Calculated properties

PET-MAD-S 1.6 (machine-learned potential) run on half-Heusler SnNiHf, -3% uniaxial strain along [111] finished: energy relative to the unstrained cell = 10.10 meV/atom, uniaxial stress, positive in tension = -5.896 GPa
GGA-PBEsol run on WS3 [P4/nmm] finished: elastic constant C11 = 95.38 GPa, elastic constant C12 = 53.99 GPa, elastic constant C13 = 6.46 GPa, elastic constant C33 = 9.75 GPa, elastic constant C44 = -0.63 GPa
GGA-PBEsol run on Zn5S3Se2 [R3m], +3% shear strain between [11-20] and [1-100] finished: mean electron effective mass = 0.14 m_e
GGA-PBEsol run on monoclinic GaInO3 [C2/m], +0.8% biaxial strain in the (001) plane finished: computed band gap = 1.49 eV; vs lab value: unstrained GaInO3 (β-Ga2O3 type, C2/m): band gap 3.3 eV (approximate)
GGA-PBE run on Pb3ZrTi2O9 [P4/mmm] finished: computed smallest direct gap = 1.605 eV
r²SCAN+rVV10 run on WC-type VN [P-6m2] finished: volume = 8.5 Å³/atom; vs lab value: VN (Fm-3m): volume 8.77 Å³/atom (diffraction)
GGA-PBEsol run on ScYAl2O6 [P4/mmm] finished: bulk modulus = 216 GPa
PBE+U run on AuCrK2F8 [Immm] finished: net magnetic moment = 0.25 μB/atom
r²SCAN+rVV10 run on SnFe2BaO6 [R3] finished: net magnetic moment = 0.00 μB/atom
GGA-PBEsol run on Zn7S4Se3 [R3m], +1.5% biaxial strain in the (0001) plane finished: energy relative to the unstrained cell = 3.758 meV/atom, mean in-plane stress, positive in tension = 2.080 GPa
r²SCAN+rVV10 run on MoSnSe4 [P-3m1], at 3 GPa finished: density of states within about 0.4 eV of the Fermi level = 0.235 states/eV per atom
MACE-MPA-0 (machine-learned potential) run on MgB2TiO6 [R-3] finished: volume = 9.4 Å³/atom
PBE+D3(BJ) run on zinc-blende GaP [F-43m] finished: volume = 20.7 Å³/atom; vs lab value: volume 20.24 Å³/atom (diffraction)
BLYP run on W3Fe5 [Im-3m] finished: net magnetic moment = 1.11 μB/atom
SevenNet-0 (machine-learned potential) run on Ba4KSb3O [I4/mcm] finished: volume = 37.3 Å³/atom
r2SCAN meta-GGA run on TaC [R3m] finished: density of states within about 0.2 eV of the Fermi level = 0.324 states/eV per atom, mean Fermi velocity = 3.157 10⁵ m/s